First-principles data

Zr2Rb3I7 (space group Amm2) by HSE06 → calculated band gap 0.71 eV
SrLaMgTaO6 (space group P21) by HSE06 → calculated band gap 5.88 eV
La4As2Se3 (space group Immm) by HSE06 → calculated band gap 1.09 eV
MnCo7As24 (space group R-3) by r2SCAN → calculated band gap 0.00 eV
Al3TaO7 (space group P-1) by HSE06 → calculated band gap 5.11 eV
LaGaTe2 (space group P21/m) by HSE06 → calculated band gap 1.52 eV
kyanite (Al2SiO5) (space group P-1) by TASK → calculated band gap 8.22 eV; vs expt.: band gap 9.4 eV (kyanite, 300 K, normal-incidence specular reflectance)
Ca8Ba7GeO16 (space group Pmn21) by r2SCAN0 → calculated band gap 4.21 eV
CoMnSc (space group P4122) by r2SCAN → calculated band gap 0.00 eV
NaSn2O6H3 (space group Cm) by HSE06 → calculated band gap 4.55 eV
GGG (Ga5Gd3O12) by HSE06 → calculated band gap 5.17 eV; vs expt.: band gap 5.66 eV (single crystal, spectroscopic ellipsometry and transmittance)
Al11InO17 (space group P63/mmc) by HSE06 → calculated band gap 4.74 eV
In3Mo2Te4Se3 (space group P-6) by r2SCAN+rVV10 → calculated band gap 0.86 eV
CaN8 (space group Im-3m) by HSE06 → calculated band gap 0.00 eV
IrMgAc3 (space group Pnma) by r2SCAN+rVV10 → calculated band gap 0.00 eV
Hf2MgSrO6 (space group P42/nmc) by HSE06 → calculated band gap 6.04 eV
Sr3Al2O9B2 (space group P-3m1) by DD-r2SCANH with spin-orbit coupling → calculated band gap 6.50 eV
LaCo (space group Cmcm) by r2SCAN → calculated band gap 0.00 eV
Cu2Co3Hf3Sc2Ge2Sb3 (space group R3m) by r2SCANh → calculated band gap 1.06 eV
InIrSm (space group P63mc) by r2SCAN (remark: 4f levels left out) → calculated band gap 0.00 eV
Ga12SbAs2P9 (space group Cm) by r2SCAN+rVV10 → calculated band gap 0.79 eV
CsAsS3 (space group P21) by HSE06 → calculated band gap 2.85 eV
Hg3ZnS4 (space group I-42m) by HSE06 → calculated band gap 0.97 eV
FeSi7H6 (space group P-43m) by HSE06 → calculated band gap 1.59 eV